Computed values

Ti4TaCu3 (P4/mmm) / HSE06 (remark: doubtful: it relaxed to a cell whose proportions differ from the given one's by over 8%) / volume: 15.3 Å³ per atom
NaSr2TlCl6 (R3) / LDA / calculated electronic band gap: 4.14 eV
GaAlNP (P3m1) / HSE06 / calculated electronic band gap: 0.00 eV
CdMgS2 (Pmn21) / PBEsol (remark: without LO-TO splitting) / highest Γ-point phonon frequency: 347 cm-1
HgGa2Se2Te2 (C2) / rMGGAC / directionally averaged hole effective mass (harmonic mean): 0.342 m0
Sc4Rh4Te3S (P-43m) / r2SCAN / me*: 0.16 m0
CsNO3 (Pmmn), +1% (100) biaxial strain / r2SCAN / lattice parameter a: 5.552 Å / cell length b: 6.234 Å / unit-cell edge length c: 5.137 Å / theoretical density: 3.641 g/cm³ / mean distance to the closest neighbouring atom: 1.645 Å / minimum first-shell distance around N: 1.254 Å [measured: unstrained CsNO3 (α): density 3.685 g/cm³ (293 K)]
Mo2AuC (R-3m) / r²SCAN+SOC / volume: 13.9 Å³ per atom
LiBiS2 (R-3m), biaxially strained by +1.5% in the (0001) plane, cell otherwise fixed / GW (G₀W₀@PBE) / calculated min. direct gap: 1.943 eV
HfNF (R-3m) / HISS+SOC / calculated electronic band gap: 4.19 eV
Rb2HgF5 (P4/mmm) / PBEsol (remark: without LO-TO splitting) / highest Γ-point phonon frequency: 450 cm-1
La4As (Pm-3m) / SevenNet-0 (machine-learned potential) / lowest optical phonon frequency at Γ (imaginary shown as negative): 21.23 cm-1
Ti2RuAl3 (P3m1) / PET-OMAD-S (machine-learned potential) / lowest optical phonon frequency at Γ (imaginary shown as negative): 77.98 cm-1
VMoSi4C6 (P3m1) / HSE06 / lowest optical phonon frequency at Γ (imaginary shown as negative): 87.56 cm-1
Cs2Li2ZrSe4 (C222) / PBEsol / bulk modulus K: 17 GPa
powellite (CaMoO4), ε_[110] = +3%, uniaxial / PET-OMAD-S (machine-learned potential) / volume: 12.9 Å³ per atom [measured: unstrained CaMoO4 (I41/a): volume 12.99 Å³/atom (298 K, diffraction)]